At the LDA level, purple plague (AuAl2) in Fm-3m, cubic (+1% [111] uniaxial strain) shows an atomic volume of 17.7 Å^3/atom. When unstrained AuAl2 (Fm-3m) is measured, the volume is 18.00 Å³/atom (diffraction).
At the PBEsol level, beta-Ga2O3 shows a minimum distance from Ga to any other atom of 1.840 Å.
At the PBE+D3(BJ) level, PbSnO2 in P4/nmm, tetragonal shows an atomic volume of 19.0 Å^3/atom.
At the PBEsol level, PbGeC2 in P-4m2, tetragonal shows a lattice parameter a of 3.449 Å, a length of lattice vector c of 4.973 Å, a D_calc of 8.528 g/cm³, an average nearest-neighbor distance of 2.075 Å, a d_min(Pb–first shell) of 2.245 Å and a maximum first-shell Pb–neighbour separation r_max of 2.245 Å.
According to PBE, ordered Ba0.5Ca0.5NbO3 in P4/mmm, tetragonal (remark: doubtful: it includes the strain energy of another functional's geometry) has an E_form of -2.78 eV atom⁻¹.
At the optB88-vdW level, ordered CdSe0.8Te0.2 in I-4m2, tetragonal shows an E_form of -0.60 eV atom⁻¹.
At the WC level, ZnGaPS in R3m, rhombohedral (biaxial ε_∥ = -1.5%, (0001) plane) shows a strain energy of 4.933 meV per atom and a half-trace of the in-plane stress tensor (compression negative) of -2.738 GPa.
According to r2SCAN+D3(BJ), AuSbSe2 in P4mm, tetragonal (remark: doubtful) has a density of states N(E) averaged over approximately E_F ± 0.2 eV of 0.254 states/eV per atom.
At the SevenNet-l3i5 (machine-learned potential) level, WMo2C3 in P-6m2 shows a c44 of 152.6 GPa, an isotropic Poisson ratio (VRH) of 0.312, a polycrystalline longitudinal elastic wave velocity v_l of 7.451 km s⁻¹, an aggregate shear-wave velocity V_S of 3.897 km s⁻¹ and a Debye temperature derived from elastic moduli of 592.2 K.
At the GFN1-xTB (tight binding) level, rock-salt GaN in Fm-3m shows a Debye temperature derived from elastic moduli of 477.4 K. In experiments on GaN (wurtzite, P63mc), the Debye temperature is 600 K.
At the PBE level, Hf2CrN3 in P-3m1, trigonal (biaxial ε_∥ = +1.5%, (0001) plane) shows an atomic volume of 10.9 Å^3/atom.
At the PBE level, WP in P-6m2 (-1% uniaxial strain along [11-20]) shows a strain averaged over the two transverse directions of 0.261 %.
According to PET-OMat-S (machine-learned potential), HfPtSi in F-43m, cubic has a minimum optical phonon frequency ω_min at the Γ point (imaginary modes negative) of 178.3 cm^-1.
According to PBE, Fe6PtCo in P4/mmm, tetragonal (biaxial ε_∥ = -3%, (110) plane) has a density of states N(E) averaged over approximately E_F ± 0.2 eV of 0.572 states/eV per atom, a spin polarization P close to the Fermi level of -40.78 % and a largest on-site spin moment of 2.789 μ_B.
At the PBE+D3(BJ) level, ordered In0.5Ga0.5S in R3m, rhombohedral (using the InGaSe2 cell parameters) shows a calculated minimum vertical band gap of 0.535 eV.
At the PBE level, Ti3HfCP3 in R3m, rhombohedral (-4.5% [0001] uniaxial strain) shows a lattice parameter a of 3.476 Å, a length of lattice vector c of 33.26 Å, a D_calc of 6.113 g/cm³, an average nearest-neighbor distance of 2.400 Å, a d_min(P–first shell) of 2.443 Å and a maximum first-shell P–neighbour separation r_max of 2.558 Å.
At the MACE-MPA-0 (machine-learned potential) level, TiNbRu4 in F-43m, cubic shows a Hill shear modulus of 46.27 GPa, a VRH-averaged elastic modulus E of 130.1 GPa, a c11 of 268.2 GPa, a c12 of 211.2 GPa, a c44 of 63.96 GPa and an isotropic Poisson ratio (VRH) of 0.406.
According to PBE, MgCu4O5 in R3m has an atomic volume of 11.8 Å^3/atom.
According to GFN1-xTB (tight binding), ordered Mo0.5W0.5S2 in P-6m2, hexagonal (biaxial ε_∥ = +0.5%, (0001) plane) (remark: doubtful: it relaxed to a cell whose proportions differ from the given one's by over 8%) has a minimum optical phonon frequency ω_min at the Γ point (imaginary modes negative) of 22.89 cm^-1.
According to r2SCAN, gamma-TiCu in P4/nmm, tetragonal (+1.5% [110] uniaxial strain) has a density of states N(E) averaged over approximately E_F ± 0.2 eV of 0.573 states/eV per atom, an average Fermi velocity of 3.906 10⁵ m/s, a strain energy of 1.334 meV per atom and a tension-positive uniaxial stress of 2.890 GPa.
At the PBEsol level, a sheet of WReS3Se (remark: doubtful) shows a vacuum work function of 4.44 eV.
According to GFN1-xTB (tight binding), ordered NbW0.5Mo0.5Se4 in Pmm2, orthorhombic (-2.25% [001] uniaxial strain) has an atomic volume of 18.1 Å^3/atom.
According to PBE, HfSnO4 in Pnc2 has an atomic volume of 12.4 Å^3/atom.
According to PBEsol, K2Zn6O7 in P42/mnm, tetragonal (biaxial ε_∥ = -2.4%, (001) plane) (remark: doubtful) has a m_h* (harmonic average over directions) of 1.147 m0.